{"formula": "monoclinic Y₂SiTe", "sg": "C2/m", "xc": "MACE-MPA-0 (machine-learned potential)", "mean atomic volume [Å³/atom]": 27.3}
{"formula": "monoclinic AuCdAlS₃", "sg": "Cm", "xc": "PBEsol", "mean atomic volume [Å³/atom]": 21.9}
{"formula": "orthorhombic GaAl₅As₆", "sg": "Pmm2", "xc": "PET-OMAD-S (machine-learned potential)", "remark": "without LO-TO splitting", "highest Γ-point phonon frequency [cm^-1]": 370}
{"formula": "monoclinic SrLi₂GeS₂Se₂", "sg": "C2", "case": "-1% isotropic strain within the (001) plane", "xc": "r²SCAN+D3(BJ)", "theoretical minimum direct band gap [eV]": 2.035}
{"formula": "orthorhombic HfSi₃C₄", "sg": "Amm2", "xc": "r2SCAN", "enthalpy of formation [eV/atom]": -0.17}
{"formula": "Mg4SSe2Te", "sg": "C2/m", "xc": "PBEsol", "directional harmonic mean hole mass ⟨1/mh*⟩⁻¹ [m₀]": 0.485, "Voigt–Reuss–Hill shear modulus [GPa]": 41.26, "E_Hill [GPa]": 100.9, "VRH Poisson's ratio": 0.223, "longitudinal wave velocity of the polycrystalline aggregate [km/s]": 5.301}
{"formula": "rock-salt CaO", "sg": "Fm-3m", "case": "-0.8% biaxial strain in the (111) plane", "experiment": "unstrained CaO (Fm-3m): volume = 13.92 Å³/atom (298 K, diffraction)", "xc": "rigid-ion Morse (force field)", "mean atomic volume [Å³/atom]": 13.5}
{"formula": "monoclinic YAlTe₂", "sg": "Pm", "xc": "HSE06", "mean atomic volume [Å³/atom]": 26.3}
{"formula": "cotunnite-type ZrO₂", "experiment": "ZrO2 (monoclinic, P21/c): smallest direct gap = 5.3 eV (electron energy loss spectroscopy)", "xc": "r2SCAN", "theoretical minimum direct band gap [eV]": 3.446}
{"formula": "trigonal ZrNb₃C₂P₂", "sg": "P3m1", "xc": "PET-MAD-S 1.6 (machine-learned potential)", "lowest ω_opt(Γ) (< 0 if imaginary) [cm^-1]": 110.6}
{"formula": "tetragonal GeSi₇C₈", "sg": "P4̄m2", "xc": "PET-OMAD-S+D3(BJ) (machine-learned potential)", "single-crystal elastic constant C44 [GPa]": 219.8, "VRH Poisson's ratio": 0.188, "empirically predicted hardness HV [GPa]": 25.66, "longitudinal wave velocity of the polycrystalline aggregate [km/s]": 10.98, "polycrystalline shear wave velocity [km/s]": 6.809, "Debye temperature ΘD from the average sound velocity [K]": 1026}
{"formula": "rhombohedral Ga₂Al₂BAs₅", "sg": "R3m", "xc": "r²SCAN+rVV10", "mean atomic volume [Å³/atom]": 20.9}